chalcopyrite zinc silicon diarsenide was studied in r2SCANh (remark: without LO-TO splitting), where its ω_max(Γ) equals 404 1/cm.
Within r2SCAN+U, manganese orthostannate (Mn2SnO4) [P4_322] is found to have a volume of 13 A^3/atom.
YHf2N3 [I4/mmm] was studied in Ziman's formula (on r2SCAN's electron-phonon coupling, with PBEsol's spin-orbit correction), where its temperature coefficient of the phonon-limited resistivity at 300 K (r2SCAN, with any spin-orbit correction) equals 0.416 % per K.
ordered CaHg0.5Zn0.5Se2 [I-42m] was studied in r2SCAN+rVV10, where its crystallographic density Dx equals 4.59 g/cc, its signed distance to the hull of all other phases (positive above) equals 238 meV/atom and its cohesive energy (E_coh) equals 3.41 eV per atom.
yttrium disulfide (YS2) [P2_1/c] was studied in r2SCAN, where its crystallographic density Dx equals 4.19 g/cc, its signed distance to the hull of all other phases (positive above) equals 19 meV/atom and its cohesive energy (E_coh) equals 5.32 eV per atom. Experimentally, YS2 (phase not stated) has a density of 4.35 g/cm³ (x-ray).
calcium hexafluoroplumbate(IV) (CaPbF6) [Fm-3m] was studied in r2SCAN, where its volume equals 20 A^3/atom.
Ag2ZnSnS4 [I-42m] was studied in strained cells' levels (r2SCAN, without spin-orbit coupling), where its deformation potential Ξ of the conduction band equals 4.5 eV.
calcium zirconium borate (CaZr(BO3)2) [R-3] (wavelength: 589) was studied in HSE06 with independent particles, where its optical absorption coefficient at 589 nm (HSE06 bands) equals 0 per μm, its electronic contribution to the relative permittivity from HSE06 bands at the independent-particle level equals 3.04 and its HSE06 Abbe number equals 53.9.
Within HSE06, thortveitite-type Ca2As2O7 [C2/m] is found to have a calculated bandgap energy of 5.8 eV.
Within HSE06, γ-lithium metaborate is found to have a volume of 7 A^3/atom. Measurements on LiBO2 (P21/c) find a volume of 9.26 Å³/atom (diffraction).
Within r2SCAN+rVV10, Ba8AuBi5 (1 1 2) [I-4] is found to have a specific surface energy of 0.6 J m⁻².
Al7BN8 [Cm] was studied in a fit to the RPA's screening (on r2SCAN's bands), where its range-separation parameter equals 1.40 Å⁻¹.
cadmium diphosphide (CdP2) [P6_3/mmc] (no spin) was studied in optB86b-vdW, where its E_f equals 0.1 eV per atom.
SrLa2O4 [Fd-3m] was studied in r2SCAN's bands fitted to HSE06's (with spin-orbit coupling), where its E_CBM − E_VBM of the bands used (HSE06+SOC) equals 5.11 eV.
Zn3SbI2Cl [Pm] was studied in HSE06, where its assured hole complexity factor calculated with the HSE06 hybrid functional equals 3.0, its assured hole density-of-states effective mass (HSE06) equals 0.69 mₑ, its HSE06 conduction-band complexity factor equals 1, its HSE06 electron effective mass along the lightest direction equals 0.24 mₑ, its me* (HSE06, heaviest direction) equals 0.29 mₑ and its minimum vertical separation between the two lowest conduction bands near the CBM (HSE06) equals 0.44 eV.
Within r2SCAN+rVV10, Ba4SiP4 [P-43n] is found to have a r2SCAN Boltzmann-transport lattice thermal conductivity κl along the best-conducting direction at 300 K of 2.42 W/(m K).
Within r2SCAN, the (103) surface of Ti6ON2 [Pnnm] is found to have a specific surface energy of 2.5 J m⁻².
Within HSE06, magnesium hafnate (MgHfO3) [R-3] is found to have a magnetic moment of 0.0 μ_B/atom.
Within r2SCAN, the (101) surface of Fe8Al [I4/mmm] is found to have a WF of 4.0 eV.
RuAuBe2 (3 3 1) [Fm-3m] was studied in r2SCAN+rVV10, where its WF equals 5.0 eV.
Within r2SCAN, Pd5ZnS [P4/mmm] is found to have an electron–phonon coupling constant times mean square phonon energy (r2SCAN, including any spin–orbit correction) of 94 meV² and an ω_log of 12.2 meV.
Within r2SCAN, CdWN2 (10-14) [P6_3/mmc] is found to have a WF of 4.6 eV.
dicalcium stannate (Ca2SnO4) [Pbam] was studied in PBE0, where its volume equals 13 A^3/atom. In experiments on it, the volume is 13.02 Å³/atom (diffraction).
Ti2Ir6B [Fm-3m] was studied in r2SCAN, where its magnetic moment equals 0.0 μ_B/atom.